{"formula": "Ga3PSb2", "sg": "C222", "xc": "MACE-MPA-0 (machine-learned potential)", "cell volume per atom [Å³ per atom]": 26.4}
{"formula": "anhydrite (calcium sulphate)", "xc": "GGA-PBE", "cell volume per atom [Å³ per atom]": 13.4, "expt.": "volume 12.71 Å³/atom (diffraction)"}
{"formula": "rutile magnesium fluoride", "xc": "SevenNet-0 (machine-learned potential)", "cell volume per atom [Å³ per atom]": 11.3, "expt.": "volume 10.87 Å³/atom (diffraction)"}
{"formula": "Zn6S5Se", "sg": "P-4m2", "xc": "GGA-PBEsol", "cell volume per atom [Å³ per atom]": 19.7}
{"formula": "Hg2SeTe", "sg": "P-4m2", "xc": "GGA-PBE", "cell volume per atom [Å³ per atom]": 33.6}
{"formula": "Nb3Si5C4Ge4", "sg": "Pm", "xc": "GGA-PBEsol", "cell volume per atom [Å³ per atom]": 13.7}
{"formula": "hcp iron", "xc": "DFT-LDA", "cell volume per atom [Å³ per atom]": 9.5, "expt.": "Fe (Im-3m): volume 11.78 Å³/atom (298 K, diffraction)"}
{"formula": "silicon carbide", "sg": "Cm", "case": "[010] axis strained uniaxially by +0.8%", "xc": "Tersoff (force field)", "remark": "doubtful: it relaxed to a cell whose proportions differ from the given one's by over 8%", "cell volume per atom [Å³ per atom]": 11.3, "expt.": "unstrained SiC (R3m): volume 10.33 Å³/atom (diffraction)"}
{"formula": "HfSi2C2Sn", "sg": "P3m1", "xc": "GGA-PBEsol", "cell volume per atom [Å³ per atom]": 14.8}
{"formula": "TiSn2SiO8", "sg": "P-1", "xc": "MACE-MPA-0 (machine-learned potential)", "cell volume per atom [Å³ per atom]": 10.8}
{"formula": "Sr2NbPbO6", "sg": "P4/mmm", "xc": "DFT-LDA", "cell volume per atom [Å³ per atom]": 14.4}
{"formula": "B2 ZrRu", "sg": "Pm-3m", "xc": "DFT-LDA", "cell volume per atom [Å³ per atom]": 16.6, "expt.": "volume 17.16 Å³/atom (diffraction)"}
{"formula": "NbRhCoAg", "sg": "Pmmm", "xc": "GGA-PBEsol", "cell volume per atom [Å³ per atom]": 14.1}
{"formula": "HfTiIr2Si4", "sg": "Pm", "case": "[010] axis strained uniaxially by -2%", "xc": "PET-MAD-S 1.6 (machine-learned potential)", "cell volume per atom [Å³ per atom]": 14.7}
{"formula": "TaRu", "sg": "P4/mmm", "xc": "GGA-PBE", "cell volume per atom [Å³ per atom]": 16.0, "expt.": "volume 15.79 Å³/atom (diffraction)"}
{"formula": "Fe3GaC", "sg": "Pm-3m", "case": "spins ferromagnetic", "xc": "r²SCAN", "remark": "doubtful", "cell volume per atom [Å³ per atom]": 11.0}